compound & symmetry & system & theory & theoretical energy band gap [eV] & observed \\
\hline
diamond cubic Si & Fd-3m & - & DFT-HSE06 & 1.3 & band gap 1.1 eV (diamond cubic) \\
galena (lead sulphide) & Fm-3m & (110) face, film thickness 4.2 Å & DFT-HSE06 & 2.5 & bulk PbS (Fm-3m): band gap 0.4 eV (298 K) \\
Sb$_{4}$SSe$_{3}$Te$_{2}$ & Cm & - & HSE06@PBE & 0.7 & - \\
CuO & P42/mmc & (101) surface, 10.2 Å film & DFT-PBE & 0.0 & - \\
GeSSe & - & sheet & HSE06@PBE & 0.7 & - \\
rock-salt YN & Fm-3m & (001) surface, 12.1 Å film & HSE06@PBE & 1.4 & bulk YN (Fm-3m): band gap 1.5 eV \\
CsKAg$_{2}$O$_{2}$ & Immm & - & WC & 1.5 & - \\
SnSiO4 & C2221 & - & DFT-r2SCAN & 3.7 & - \\
CaAg & Cmcm & (100) face, film thickness 6.2 Å & DFT-PBE & 0.0 & - \\
SnGe & P6$_{3}$/mmc & (10-10) face, film thickness 17.8 Å & DFT-PBE & 0.0 & - \\
hexagonal tungsten disilicide & P6$_{2}$22 & - & DFT-HSE06 & 0.5 & WSi2 (hexagonal, P6222): band gap 0.4 eV (film, resistivity vs temperature) \\
Mo$_{2}$Se$_{3}$Te & Cm & 2D sheet, 1 layer thick & DFT-PBE & 1.4 & Mo2Se3Te (alloy, P63/mmc): optical gap 1.42 eV (1 layer, photoluminescence peak) \\
WMoS2Se2 & Pm & sheet, 1 layer & HSE06@PBE & 2.2 & WMoS2Se2 (alloy, P63/mmc): optical gap 1.74 eV (nanostructure, UV-Vis absorbance) \\
α-gallia & - & (0001) face, film thickness 9.1 Å & HSE06@PBE & 4.3 & bulk Ga2O3 (α, corundum, R-3c): band gap 5.1 eV \\
CaReH$_{9}$ & P6$_{3}$/mmc & - & HSE06@PBE & 4.4 & - \\
CsRb$_{3}$Cl$_{4}$ & Pm-3m & - & DFT-HSE06 & 6.0 & - \\
rock-salt barium selenide & - & (001) face, film thickness 13.1 Å & TPSS & 1.9 & bulk BaSe (Fm-3m): band gap 3.58 eV \\
NbVN$_{2}$ & P-6m2 & - & DFT-PBEsol & 0.0 & - \\
zirconium orthosilicate & - & (001) surface slab, ~13 Å thick & DFT-PBEsol & 4.1 & - \\
ScInN$_{2}$ & P4/mmm & (110) face, film thickness 6.9 Å & DFT-HSE06 & 0.5 & - \\
CdZnF$_{4}$ & Cmmm & (100) face, film thickness 13.9 Å & DFT-PBEsol & 2.5 & - \\
Co$_{2}$PtPd & Pmmm & (110) face, film thickness 8.7 Å & DFT-PBE & 0.0 & - \\
SnGe$_{2}$STe$_{2}$ & Cm & (010) face, film thickness 6.3 Å & PBE0@PBE & 1.6 & - \\
WTiO$_{4}$ & Pmn2$_{1}$ & - & DFT-PBEsol & 0.0 & - \\
GeBiSbTe4 & Pm & - & RPBE & 0.3 & GeBiSbTe4 (trigonal, R-3m): band gap 0.2 eV \\
La$_{2}$C$_{2}$IBr & - & 2D sheet & DFT-PBE & 0.0 & - \\
Mo2WGeSi5 & Cm & - & rSCAN & 0.0 & - \\
K$_{2}$Au$_{8}$SnGe$_{3}$ & Fmm2 & - & DFT-PBE & 0.0 & - \\
Li2F & P-3m1 & (11-20) surface, 7.2 Å film & DFT-r2SCAN & 0.0 & - \\
BiSb3SeTe5 & Cm & sheet, 2 layers & HSE06@PBE & 0.6 & - \\
Sn$_{3}$V$_{2}$O$_{8}$ & C2 & 2D sheet, 1 layer thick & rev-vdW-DF2 & 2.2 & - \\
Hf$_{2}$TiSnO$_{8}$ & P2 & - & PBEsol+U & 3.3 & - \\